DFT results

When orthorhombic B4N3P [Amm2] is calculated with HSE03, the computed bandgap is 1.20 eV.
We ran HSE06+D3 on triclinic C8H9BrN2O3 [P-1] and found that its computed bandgap is 4.40 eV.
As measured, Ca3GeO (Imma) has an optical gap of 0.8 eV (from a Tauc plot for a direct gap, at room temperature, by diffuse reflectance, on a pressed powder). We ran HSE06 on orthorhombic Ca3GeO [Imma] and found that its computed bandgap is 0.62 eV.
When monoclinic Pb2CPNIBr [Pm] is calculated with PBEsol, the computed bandgap is 1.63 eV.